Simulation summary

| formula | symmetry | system | observed | theory | volume [Å³ per atom] |
|---|---|---|---|---|---|
| orthorhombic bismuth sulphide | - | - | volume = 25.11 Å³/atom (diffraction) | DFT (r2SCAN) | 26.1 |
| Na2SnF6 | P42/mnm | - | - | DFT (r2SCAN) | 14.2 |
| PdLu | Pnma | - | PdLu (Pm-3m): volume = 20.04 Å³/atom (diffraction) | DFT (r2SCAN) | 20.8 |
| AcOBr | P4/nmm | - | volume = 22.62 Å³/atom (diffraction) | r2SCAN+D4 | 22.9 |
| lithium aluminium oxide | R-3m | - | LiAlO2 (P41212): volume = 10.52 Å³/atom (diffraction) | DFT (r2SCAN) | 8.1 |
| Pt2Hg | Fd-3m | - | - | DFT-PBE | 18.4 |
| lead bromide fluoride | P4/nmm | - | volume = 22.10 Å³/atom (diffraction) | r2SCAN+rVV10 | 22.0 |
| Sn₄OsCs | I4/mcm | - | - | DFT-PBE | 32.9 |
| zirconium chloronitride | P-3m1 | - | ZrNCl (R-3m): volume = 17.29 Å³/atom (diffraction) | r2SCAN+D4 | 18.5 |
| monoclinic technetium(IV) oxide | - | no spin | - | DFT (r2SCAN) | 10.5 |
| GaZn₂LiO₄ | Cmc2₁ | - | - | DFT (r2SCAN) | 11.2 |
| Na3YCl6 | R-3 | - | Na3YCl6 (P21/c): volume = 25.23 Å³/atom (293 K, diffraction) | r2SCAN+rVV10 | 26.4 |
| langbeinite-type Mo₃Mg₂Cs₂O₁₂ | - | - | - | DFT (r2SCAN) | 16.9 |
| tungsten aluminium boride MAB phase | - | - | - | DFT (r2SCAN) | 11.5 |
| Cd₃Ti₂ | P-3m1 | - | - | r2SCAN+rVV10 | 19.3 |
| IrRuHoSi₂ | P4/nmm | - | - | DFT (r2SCAN) | 16.3 |
| hexagonal gallium monophosphide | - | - | GaP (F-43m): volume = 20.24 Å³/atom (diffraction) | DFT (r2SCAN) | 20.3 |
| Fe₅V₂TiGe₂ | R-3m | - | - | DFT (r2SCAN) | 12.1 |
| defect chalcopyrite zinc indium selenide | - | - | volume = 26.60 Å³/atom (diffraction) | r2SCAN+rVV10 | 26.8 |
| SrAl2O(BO3)2 | R-3c | - | volume = 13.76 Å³/atom (diffraction) | DFT (r2SCAN) | 13.9 |
| Bi₂TlO₂Cl₅ | C222₁ | - | - | HSE06+D3 | 21.9 |
| Ba2IrAu | Fm-3m | - | - | DFT-PBE | 29.1 |
| beta-cobalt(III) oxyhydroxide | - | - | CoO2H (P63/mmc): volume = 7.77 Å³/atom (diffraction) | r2SCAN+rVV10 | 7.5 |
| PbAsO₃Cl | R-3 | - | - | HSE06+D3 | 16.4 |